Computed values

DFT (r2SCAN) run on Pb2GaNbO6 (R3m, rhombohedral) finished: mean atomic volume = 13 Å3/atom
DFT (r2SCAN) run on VFe2 (I4/mmm, tetragonal) finished: mean atomic volume = 12 Å3/atom
DFT (r2SCAN) run on Tl8B2Se6BrCl (R3m, rhombohedral) finished: mean atomic volume = 31 Å3/atom
DFT (r2SCAN) run on Ga6Ge2SiS3 (P3m1) finished: mean atomic volume = 22 Å3/atom
r²SCAN+rVV10 run on La3TlN (Pm-3m, cubic) finished: mean atomic volume = 27 Å3/atom
r²SCAN+rVV10 run on ZnBr3Cl (C2/c, monoclinic) finished: mean atomic volume = 31 Å3/atom
DFT (r2SCAN) run on RaPd2Bi2 (P4/nmm, tetragonal) finished: mean atomic volume = 27 Å3/atom
r²SCAN+rVV10 run on AgBr5Cl4 (I-4, tetragonal) finished: mean atomic volume = 28 Å3/atom
r²SCAN+rVV10 run on Li4Br3(ClO2)3 (Pm) finished: mean atomic volume = 20 Å3/atom
DFT-PBEsol run on SrCu2Ge (R-3m, rhombohedral) finished: mean atomic volume = 20 Å3/atom
r²SCAN+rVV10 run on Rb2Ge2Si2O7 (P-3m1, trigonal) finished: mean atomic volume = 15 Å3/atom
DFT (r2SCAN) run on La6YTh (P4/mmm, tetragonal) finished: mean atomic volume = 36 Å3/atom
rev-vdW-DF2 run on TiSi2 (I4/mmm) finished: mean atomic volume = 14 Å3/atom; vs experiment: TiSi2 (Fddd): volume 14.14 Å³/atom (diffraction)
r²SCAN+rVV10 run on NbZnSb (P4/nmm, tetragonal) finished: mean atomic volume = 19 Å3/atom
DFT-PBEsol run on HfTiNiRh5 (P4/mmm, tetragonal) finished: mean atomic volume = 14 Å3/atom
DFT (r2SCAN) run on KVMoO6 (Cc) finished: mean atomic volume = 15 Å3/atom
DFT (r2SCAN) run on MgAuScS3 (P3m1, trigonal) finished: mean atomic volume = 23 Å3/atom
DFT (r2SCAN) run on K3Pd2H3 (R-3m, rhombohedral) finished: mean atomic volume = 20 Å3/atom
r²SCAN+rVV10 run on Li5Al6H2F2 (P-3m1, trigonal) finished: mean atomic volume = 12 Å3/atom
DFT (r2SCAN) run on Ba3Hg4Te (R-3m, rhombohedral) finished: mean atomic volume = 36 Å3/atom
r²SCAN+rVV10 run on K2TiS2F2 (C2/m, monoclinic) finished: mean atomic volume = 19 Å3/atom
r²SCAN+rVV10 run on CaAu3P2 (R-3m, rhombohedral) finished: mean atomic volume = 21 Å3/atom
r²SCAN+rVV10 run on K2I3Br (C2/m) finished: mean atomic volume = 40 Å3/atom
r²SCAN+rVV10 run on triclinic iridium ditelluride (P-1, triclinic), no spin finished: mean atomic volume = 24 Å3/atom; vs experiment: IrTe2 (C2): volume 23.77 Å³/atom (100 K, diffraction)
DFT (r2SCAN) run on Li2WO4 (I-4) finished: mean atomic volume = 10 Å3/atom; vs experiment: Li2WO4 (C2/c): volume 10.36 Å³/atom (diffraction)
r²SCAN+rVV10 run on KBr2 (C2/m) finished: mean atomic volume = 36 Å3/atom
DFT (r2SCAN) run on selenium tetrachloride (I41/amd, tetragonal) finished: mean atomic volume = 35 Å3/atom; vs experiment: SeCl4 (C2/c): volume 27.18 Å³/atom (diffraction)
DFT (r2SCAN) run on YPtPb (P-62m) finished: mean atomic volume = 23 Å3/atom
DFT (r2SCAN) run on Li2PdH3 (R-3m, rhombohedral) finished: mean atomic volume = 9 Å3/atom
r²SCAN+rVV10 run on RbTlSe (P21/m, monoclinic) finished: mean atomic volume = 37 Å3/atom
DFT (r2SCAN) run on TlSnF3 (R3m, rhombohedral) finished: mean atomic volume = 21 Å3/atom
r²SCAN+D4 run on GaPH3I3 (R3, rhombohedral) finished: mean atomic volume = 28 Å3/atom